[LDA] HfSiC2 [Cm, monoclinic], biaxial ε∥ = -2%, (001) plane: energy relative to the unstrained cell = 13.16 meV/atom, mean in-plane stress, positive in tension = -9.354 GPa
[PBE] Pb2HfZrO6 [R3m], +2.4% biaxial strain in the (11-20) plane: lattice constant a = 5.988 Å, lattice constant c = 15.08 Å, density = 8.476 g/cm³, mean distance to the nearest neighbour = 2.127 Å, shortest distance from Zr to its first shell of neighbours = 2.051 Å, longest distance from Zr to its first shell of neighbours = 2.292 Å
[PBE0@PBE] beta-Sn3N4 [P6_3/m, hexagonal]: calculated smallest direct gap = 1.972 eV [experimental value: Sn3N4 (γ, spinel, Fd-3m): band gap 1.55 eV]
[PBEsol] beta-CrPO4 [Cmcm, orthorhombic], biaxial ε∥ = +1.5%, (001) plane (remark: not the ground state): volume = 10.4 Å³ per atom [experimental value: unstrained CrPO4 (Imma): volume 11.74 Å³/atom (diffraction)]
[PBE+D3(BJ)] AlGa2N3 [P3m1, trigonal]: calculated smallest direct gap = 1.960 eV [experimental value: AlGa2N3 (alloy, P63mc): band gap 4.09 eV (film, photoluminescence peak)]
[PET-OMat-S+D3(BJ) (machine-learned potential)] BiSbSe2Te [R3m, rhombohedral]: bulk modulus = 33 GPa [experimental value: BiSbSe2Te (alloy, R-3m): bulk modulus 46.5 GPa (high-pressure X-ray diffraction)]
[PBE] B2 ZnPd [Pm-3m, cubic]: density = 9.855 g/cm³, mean distance to the nearest neighbour = 2.659 Å, lattice constant a = 3.070 Å, mean distance from the Zn site to its 8 nearest neighbours = 2.659 Å
[PBE+D3(BJ)] VSSe [P3m1, trigonal]: elastic constant C13 = 12.05 GPa, elastic constant C33 = 52.95 GPa, elastic constant C44 = 24.39 GPa
[PBEsol] HgMgTe2 [R3m, rhombohedral]: elastic constant C33 = 59.11 GPa, elastic constant C44 = 10.55 GPa, Poisson's ratio (Hill average) = 0.353, longitudinal speed of sound in a polycrystal = 3.071 km/s, transverse speed of sound in a polycrystal = 1.463 km/s, elastic Debye temperature = 151.3 K
[PBEsol] ReMoS4, sheet, +0.8% uniaxial strain in its plane, at right angles to a shortest lattice vector: density of states within about 0.2 eV of the Fermi level = 0.489 states/eV per atom, energy relative to the unstrained cell = 0.392 meV/atom, uniaxial stress, positive in tension = 0.703 N/m
[PET-OMat-S (machine-learned potential)] scheelite HfGeO4, [100] axis strained uniaxially by -0.5%: volume = 10.5 Å³ per atom [experimental value: unstrained HfGeO4 (I41/a): volume 10.34 Å³/atom (diffraction)]
[PBE] BaNbS3 [P6_3/mmc, hexagonal] (remark: doubtful: it includes the strain energy of another functional's geometry): energy of formation = -1.51 eV per atom
[TPSS] Mn6Mg2CN [P4/mmm, tetragonal]: net moment = 1.28 μB per atom
[WC] ZrSiC2 [P3m1, trigonal], same cell size and shape as TiSiC2: calculated smallest direct gap = 0.499 eV
[r2SCAN] Ni2NCl [P-4m2]: density of states within about 0.2 eV of the Fermi level = 0.359 states/eV per atom, mean Fermi velocity = 1.364 10⁵ m/s
[PET-MAD-S 1.6 (machine-learned potential)] TiO2-II, biaxial ε∥ = +2%, (100) plane: energy relative to the unstrained cell = 6.956 meV/atom, mean in-plane stress, positive in tension = 5.547 GPa
[PBE] HgSnCO [R3m]: elastic constant C44 = 36.04 GPa, Poisson's ratio (Hill average) = 0.298, longitudinal speed of sound in a polycrystal = 4.350 km/s, transverse speed of sound in a polycrystal = 2.332 km/s, elastic Debye temperature = 300.4 K
[PBEsol] Sc2InGaO6 [P-3m1]: mean electron mass = 0.29 electron masses
[MACE-MPA-0 (machine-learned potential)] MgAl [R-3m]: volume = 19.6 Å³ per atom
[LDA] BaSrTi2O6 [P4mm, tetragonal]: calculated smallest direct gap = 2.215 eV [experimental value: BaSrTi2O6 (alloy, Pm-3m): smallest direct gap 3.96 eV (film, optical transmittance)]
[SevenNet-l3i5 (machine-learned potential)] WGeV [I4mm]: energy of formation = -0.12 eV per atom
[PBE0@PBE] Rb2TaNbO6 [P4/mmm, tetragonal]: calculated smallest direct gap = 4.338 eV
[PET-OMat-S+D3(BJ) (machine-learned potential)] Ge3Si3N8 [Imm2, orthorhombic], biaxial ε∥ = +1%, (001) plane: volume = 9.2 Å³ per atom
[LDA] VS2, sheet, +3% uniaxial strain in its plane, at right angles to a shortest lattice vector: density of states within about 0.2 eV of the Fermi level = 0.661 states/eV per atom, spin polarisation near the Fermi level = -20.74 %, largest spin moment on one atom = 0.729 μB